PBEsol predicts that wurtzite InP (P63mc) (+1% biaxial strain in the (0001) plane) has a unit-cell edge length a of 4.184 Å, a lattice parameter c of 6.762 Å, a mass per unit volume of 4.724 g cm⁻³, an average distance from each atom to its closest neighbor of 2.551 Å, a shortest center-to-vertex distance in the In coordination polyhedron of 2.551 Å and a maximum first-shell bond length around indium of 2.554 Å. As measured, InP (P63mc) has a = 4.142, c = 6.801 Å (nanostructure, X-ray diffraction). As measured, unstrained InP (zincblende, F-43m) has a density of 4810 kg/m³ (298 K).